Simulation summary

r²SCAN predicts that Pt3Zn in I4/mmm has an average volume per atom of 14.8 Å^3/atom. In experiments on Pt3Zn (Pm-3m), the volume is 14.75 Å³/atom (diffraction).
r2SCAN+U predicts that SrVF<sub>6</sub> in P-1 has an average Bader volume per Sr atom of 16.5 Å³, an average Bader volume per V atom of 6.4 Å³ and an average Bader volume per F atom of 12.9 Å³.
r²SCAN predicts that Ti<sub>4</sub>MoCu<sub>3</sub> in P4/mmm has an enthalpy of formation of -0.10 eV/atom.
r²SCAN predicts that Mg<sub>8</sub>Ag<sub>2</sub>In in Imm2 has a shear modulus G of 21.6 GPa, an E-modulus of 56.6 GPa, a Poisson's ratio (μ) of 0.31, a calculated density of 3.76 g/cc, a K of 48.7 GPa and a universal anisotropy index A^U of 0.62.
r²SCAN gives Ta<sub>2</sub>Ni<sub>2</sub>Ga in Cmmm a free-carrier plasma frequency of 4.60 eV, a √⟨v_F²⟩ of 4.47 ×10⁵ m/s, a ρ·λ of 10.8 ×10⁻¹⁶ Ω m², a minimum unscreened plasma frequency of 3.01 eV, a maximum plasma energy ħω_p of 5.83 eV and a ρ × λ (best axis) of 7.02 ×10⁻¹⁶ Ω m².
r²SCAN gives Hf<sub>4</sub>ZrIn in C2/m a C<sub>abs</sub>/V of a small sphere in water (400–700 nm) of 16 μm²/μm³ and a C<sub>abs</sub>/V of a small sphere in water (700–1350 nm) of 4.8 μm²/μm³.
r²SCAN predicts that TaRu<sub>4</sub>Ga<sub>3</sub> in I4/mmm has a Re(ε) at 633 nm of 12 and an imaginary relative permittivity (2nk) at 633 nm of 17.
r²SCAN gives Ti4CN3 in Pm-3m an interband contribution to ε<sub>2</sub> at 0.5 eV of 33, an interband contribution to ε<sub>2</sub> at 0.75 eV of 13, an interband contribution to ε<sub>2</sub> at 1 eV of 9.2, an interband contribution to ε<sub>2</sub> at 1.25 eV of 5.8, an interband contribution to ε<sub>2</sub> at 1.5 eV of 4.9 and an interband contribution to ε<sub>2</sub> at 2 eV of 4.0.
r²SCAN predicts that Ca<sub>2</sub>Pt<sub>2</sub>In in Immm has a R at λ = 450 nm of 36 %, a R at λ = 550 nm of 52 %, a R at λ = 633 nm of 52 % and a R at λ = 650 nm of 53 %.
r²SCAN gives Y<sub>2</sub>Co<sub>3</sub>Al<sub>14</sub> in P6<sub>3</sub>/mmc a C<sub>abs</sub>/V of a small sphere in water (400–700 nm) of 11 μm²/μm³ and a C<sub>abs</sub>/V of a small sphere in water (700–1350 nm) of 3.4 μm²/μm³.
r²SCAN predicts that Sr<sub>3</sub>Pt<sub>2</sub>Cu<sub>4</sub> in C2/m has an interband contribution to ε<sub>2</sub> at 0.5 eV of 49, an interband contribution to ε<sub>2</sub> at 0.75 eV of 17, an interband contribution to ε<sub>2</sub> at 1 eV of 12, an interband contribution to ε<sub>2</sub> at 1.25 eV of 11, an interband contribution to ε<sub>2</sub> at 1.5 eV of 8.8 and an interband contribution to ε<sub>2</sub> at 2 eV of 11.
r2SCAN+U gives UGeCl6 in R-3 a nearest-neighbour U–Cl distance of 2.64 angstrom and a nearest-neighbour Ge–Cl distance of 2.66 angstrom.
r²SCAN predicts that Sc<sub>2</sub>HfTaC<sub>4</sub> in P2/m has an interband contribution to ε<sub>2</sub> at 3 eV of 8.9 and an interband contribution to ε<sub>2</sub> at 5 eV of 7.7.
r²SCAN gives Mo<sub>3</sub>Rh<sub>5</sub> in Cmmm an interband contribution to ε<sub>2</sub> at 0.5 eV of 142, an interband contribution to ε<sub>2</sub> at 0.75 eV of 98, an interband contribution to ε<sub>2</sub> at 1 eV of 93, an interband contribution to ε<sub>2</sub> at 1.25 eV of 78, an interband contribution to ε<sub>2</sub> at 1.5 eV of 55 and an interband contribution to ε<sub>2</sub> at 2 eV of 43.
r²SCAN gives Ag<sub>7</sub>Te<sub>2</sub>S<sub>2</sub> in C2/m a zz component of the Te electric-field-gradient tensor in its principal axis system of 20.6 ×10²¹ V/m², a quadrupole asymmetry parameter for tellurium of 0.58, a zz component of the S electric-field-gradient tensor in its principal axis system of 4.25 ×10²¹ V/m², a quadrupole asymmetry parameter for sulfur of 0.05, a S NQCC (absolute value) of 7.14 MHz and a highest ν<sub>NQR</sub>(S) of 3.57 MHz.
r2SCAN+rVV10 predicts that ZrTiTe<sub>4</sub> in C2/m has a ⟨ε<sub>2</sub>^inter⟩ (800–2500 nm) of 19.
r²SCAN predicts that BaZnAl<sub>2</sub> in R3m has a zz component of the Ba electric-field-gradient tensor in its principal axis system of -4.74 ×10²¹ V/m², a quadrupole asymmetry parameter for barium of 0.00, a Ba NQCC (absolute value) of 27.1 MHz, a highest ν<sub>NQR</sub>(Ba) of 13.5 MHz, a zz component of the Zn electric-field-gradient tensor in its principal axis system of 3.73 ×10²¹ V/m² and a quadrupole asymmetry parameter for zinc of 0.00.
r²SCAN predicts that Na<sub>4</sub>Ce<sub>3</sub>NdS<sub>8</sub> in R-3m has a net magnetic moment excluding Nd 4f moments of 1 μB per formula unit and a magnetisation without the neodymium 4f contribution of 0.029 T.
r²SCAN gives 3R-AgNiO<sub>2</sub> a Curie temperature of 282 K, a mean-field ordering temperature of 340 K, a Θ<sub>CW</sub> of 340 K and a magnon bandwidth of 280 meV.
r²SCAN predicts that Li<sub>4</sub>Gd<sub>3</sub>Pb<sub>4</sub> in Immm has an average Bader volume per Li atom of 3.7 Å³, an average Bader volume per Gd atom of 21.7 Å³ and an average Bader volume per Pb atom of 45.0 Å³.
r2SCAN+U gives CoFeP<sub>2</sub>O<sub>7</sub> in P1 a zz component of the Co electric-field-gradient tensor in its principal axis system of 8.26 ×10²¹ V/m², a quadrupole asymmetry parameter for cobalt of 0.87, a Co NQCC (absolute value) of 83.8 MHz, a highest ν<sub>NQR</sub>(Co) of 16.5 MHz, a zz component of the Fe electric-field-gradient tensor in its principal axis system of 16.6 ×10²¹ V/m² and a quadrupole asymmetry parameter for iron of 0.51.
r²SCAN gives Sr2Ag7 in R-3m a calculated electronic band gap of 0.00 eV.
r²SCAN predicts that BaPu(PO<sub>4</sub>)<sub>2</sub> in C2/m has a saturation magnetization of 0.25 T.
r²SCAN predicts that Sc<sub>4</sub>RhPd<sub>5</sub> in C2/m has an average Bader charge of Sc of 1.60 e, an average Bader charge of Rh of -1.17 e and an average Bader charge of Pd of -1.04 e.